{"compound": "Ba8CaTe3O18", "space_group": "P21/c", "method": "DFT (r2SCAN)", "calculated least direct gap [eV]": 4.10}
{"compound": "orthorhombic AuNaK2O2", "space_group": "No. 72", "method": "hybrid DFT (HSE06)", "calculated least direct gap [eV]": 3.24}
{"compound": "zinc blende MgSe", "method": "hybrid DFT (HSE06)", "calculated least direct gap [eV]": 3.62, "experiment": "band gap = 4.0 eV (zincblende)"}
{"compound": "BaTeO3", "space_group": "R3m", "method": "hybrid DFT (HSE06)", "calculated least direct gap [eV]": 2.16, "experiment": "BaTeO3 (P21/m): smallest direct gap = 3.8 eV (powder, diffuse reflectance)"}
{"compound": "monoclinic BiSr2TlS4", "space_group": "No. 11", "method": "r2SCAN+rVV10", "calculated least direct gap [eV]": 1.28}
{"compound": "cubic ZnLi2Ge", "space_group": "No. 216", "method": "hybrid DFT (HSE06)", "calculated least direct gap [eV]": 1.32}
{"compound": "tetragonal InAgSe2", "method": "hybrid DFT (HSE06)", "calculated least direct gap [eV]": 0.93, "experiment": "band gap = 1.24 eV (chalcopyrite, 300 K)"}
{"compound": "PbWO4", "space_group": "P2/c", "method": "hybrid DFT (HSE06)", "calculated least direct gap [eV]": 3.27, "experiment": "PbWO4 (scheelite, I41/a): band gap = 3.9 eV"}
{"compound": "trigonal Al2Ga4O9", "space_group": "No. 165", "method": "DFT (r2SCAN)", "calculated least direct gap [eV]": 4.64}
{"compound": "rhombohedral LiTaB2O6", "space_group": "No. 148", "method": "DFT (r2SCAN)", "calculated least direct gap [eV]": 4.59}
{"compound": "rhombohedral LiAsF6", "space_group": "No. 148", "method": "hybrid DFT (HSE06)", "calculated least direct gap [eV]": 8.46}
{"compound": "ZnAlSbBr2", "space_group": "C2221", "method": "HSE06+D3", "calculated least direct gap [eV]": 2.05, "density [g/cm³]": 4.31}
{"compound": "hexagonal Ca5As3H", "space_group": "No. 193", "method": "hybrid DFT (HSE06)", "calculated least direct gap [eV]": 1.16, "density [g/cm³]": 3.43, "energy above competing phases [meV/atom]": -25}
{"compound": "cubic MgRbBO3", "space_group": "No. 198", "method": "hybrid DFT (HSE06)", "calculated least direct gap [eV]": 6.29, "density [g/cm³]": 3.33, "energy above competing phases [meV/atom]": 0}
{"compound": "rhombohedral InBi2Se4I", "space_group": "No. 160", "method": "hybrid DFT (HSE06)", "calculated least direct gap [eV]": 1.55}
{"compound": "LiGaO2", "space_group": "I-42d", "method": "DFT (r2SCAN)", "calculated least direct gap [eV]": 3.96, "experiment": "LiGaO2 (orthorhombic, Pna21): band gap = 5.6 eV"}